DFT results

W₂NbS₄Se₂ (space group Cm) was studied in r²SCAN+rVV10+SOC, where its average DOS within approximately ±0.4 eV of the Fermi level equals 0.283 states/eV per atom.

Within r²SCAN+D3(BJ), Si substituting for P (site 3 of 3) in In3Al4P3As4 (space group R3m) (1 in 12) (remark: doubtful) is found to have a substitution energy of 2.1 eV.

Within DFT (PBEsol), MnSnO₃ (manganese metastannate) (space group R32) (remark: not the ground state) is found to have an average volume per atom of 12 Å³/atom. When MnSnO3 (R-3) is measured, the volume is 12.02 Å³/atom (diffraction).

beta-Si3N4 (space group P63/m) was studied in DFT (PBE), where its static dielectric constant equals 8. Experiment gives it a static permittivity of 7.9 (β, ceramic, 298 K).